Calculations on ordered AlP₀.₅Sb₀.₅ (R3m) with DFT (LDA) yield a volume per atom of 24 Å³/atom. Calculations on GaAl2P3 (P3m1) with DFT (LDA) yield a volume per atom of 20 Å³/atom. With EAM (force field), we obtain for tetra-auricupride (AuCu) (at 6 GPa) (remark: doubtful: it relaxed to a cell whose proportions differ from the given one's by over 8%) a volume per atom of 14 Å³/atom. In the lab, AuCu (P4/mmm) at ambient pressure shows a volume of 14.39 Å³/atom (diffraction). With DFT (LDA), we obtain for wurtzite CdSe (P6₃mc) a volume per atom of 27 Å³/atom. As measured, it has a volume of 28.05 Å³/atom (diffraction). Calculations on GaBP₂ (P3m1) (+3.6% biaxial strain in the (0001) plane) with PET-OMat-S (machine-learned potential) yield a volume per atom of 17 Å³/atom. With PET-OMAD-S (machine-learned potential), we obtain for cubic perovskite CsCaF₃ (Pm3̄m) a volume per atom of 18 Å³/atom. Calculations on L12 Pt₃Zn with DFT-r2SCAN yield a volume per atom of 15 Å³/atom. In the lab, it shows a volume of 14.75 Å³/atom (diffraction). With DFT-PBEsol, we obtain for Ge₂SiC (P4̄m2) (-1% uniaxial strain along [001]) a volume per atom of 16 Å³/atom. Calculations on K₂PtBr₄ (P4/mmm) (+1% biaxial strain in the (001) plane) with DFT-r2SCAN yield a volume per atom of 34 Å³/atom. Calculations on LiScS₂ (R3̄m) with DFT-r2SCAN yield a volume per atom of 18 Å³/atom. With vdW-DF, we obtain for ZnSiN2 (R3m) (-0.75% biaxial strain in the (0001) plane) a volume per atom of 11 Å³/atom. Calculations on Ba2NH (R-3m) (-1% biaxial strain in the (0001) plane) with PET-OMat-S (machine-learned potential) yield a volume per atom of 24 Å³/atom. Experiment gives unstrained Ba2NH (R-3m) a volume of 23.97 Å³/atom (293 K, diffraction). With PW91, we obtain for CaCu₅ (P6/mmm) a volume per atom of 15 Å³/atom. With DFT-PBEsol, we obtain for wurtzite MgTe a volume per atom of 33 Å³/atom. Experimentally, it has a volume of 32.42 Å³/atom (diffraction). Calculations on ordered Ga₀.₂₅Al₀.₇₅N (P3m1) with PET-MAD-S 1.6 (machine-learned potential) yield a volume per atom of 11 Å³/atom. Calculations on PtCuAl₂ (P6̄m2) with DFT (LDA) yield a volume per atom of 14 Å³/atom. With SCAN, we obtain for NiAs-type SnCu (P6₃/mmc) a volume per atom of 18 Å³/atom. When it is measured, the volume is 19.33 Å³/atom (diffraction). With DFT-PBEsol, we obtain for MgCu₂ (P6/mmm) a volume per atom of 14 Å³/atom. As measured, MgCu2 (Fd-3m) has a volume of 14.42 Å³/atom (diffraction). Calculations on TiMo (Pm3̄m) with MACE-MPA-0 (machine-learned potential) yield a volume per atom of 16 Å³/atom. Calculations on rutile SnO₂ (-3% biaxial strain in the (001) plane) with DFT-PBEsol yield a volume per atom of 12 Å³/atom. In the lab, unstrained SnO2 (P42/mnm) shows a volume of 11.92 Å³/atom (diffraction). With DFT (LDA), we obtain for rock-salt SnSe (Fm-3m) a volume per atom of 26 Å³/atom. Measurements on SnSe (Fm-3m) find a volume of 27.27 Å³/atom (diffraction). With PBEsol+D3(BJ), we obtain for rutile-type SiO₂ (+1% uniaxial strain along [110]) a volume per atom of 8 Å³/atom. As measured, unstrained SiO2 (P42/mnm) has a volume of 7.75 Å³/atom (diffraction). With DFT-PBEsol, we obtain for Li2ZnCdAs2 (P-4m2) a volume per atom of 19 Å³/atom. Calculations on CuAu-ordered Ga2PAs (P-4m2) with PET-MAD-S 1.6+D3(BJ) (machine-learned potential) yield a volume per atom of 21 Å³/atom.